DFT results

Compound & Space group & Theory & V/N [Å^3/atom] & experiment \\
\hline
La₈P₄Se₂S & C2/m & r2SCAN+D4 & 29 & - \\
Mn₃Ir₃Co₃Pb₂Si & Imm2 & HSE12s & 15 & - \\
Cs₃HSe₂O₈ phase III & - & vdW-DF-cx & 19 & Cs3HSe2O8 (P21/m): volume = 18.88 Å³/atom (diffraction) \\
SrAg₂GeS₄ & Pmn2₁ & SevenNet-l3i5 (machine-learned potential) & 25 & - \\
MnGaGe & P4/nmm & LDA & 14 & - \\
ordered Zn₀.₅Cd₀.₅S₀.₇₅Se₀.₂₅ & Pmm2 & r2SCAN & 23 & - \\
Cu₂HgSnSe₂S₂ & Fmm2 & PBEsol & 23 & - \\
Y6Rh2AlIn5Ge4 & Amm2 & PET-OMAD-S (machine-learned potential) & 21 & - \\
Al₄Zr₂TiO₁₂ & R3̄ & rigid-ion Morse (force field) & 10 & - \\
Pd5Zn & C2/m & PBEsol & 14 & - \\
Au3Cu2In & Cmmm & PBEsol & 16 & - \\
BaCa3Co2Na2N2 & Fmmm & PBEsol & 20 & - \\